Calculated properties

crystal  symmetry  case  lab value  theory  volume per atom [Å³ per atom]
ilmenite nickel(II) titanate  R-3  under an applied pressure of 4 GPa  NiTiO3 (R-3) at ambient pressure: volume 10.08 Å³/atom (diffraction)  PBEsol  9.6
monoclinic K$_4$ThS$_4$  C2/m  -  -  r2SCAN  33.3
orthorhombic Al$_5$As$_3$Se$_3$  Pmm2  under an applied pressure of 1.5 GPa  -  SevenNet-0 (machine-learned potential)  23.9
monoclinic BeCdHgSe$_3$  Cm  -  -  HSE06  24.5
orthorhombic Sr$_7$In$_3$O$_2$  Cmmm  -2% uniaxial strain parallel to [100]  -  MACE-MPA-0 (machine-learned potential)  28.7
MgHgTe2  Pmn21  -0.75% uniaxial strain along [010]  -  PET-OMAD-S (machine-learned potential)  33.9
tetragonal C$_7$Si  P-4m2  -  -  LAK  6.8
Pt2Ni2GeSi3  Pm  -  -  LDA  13.5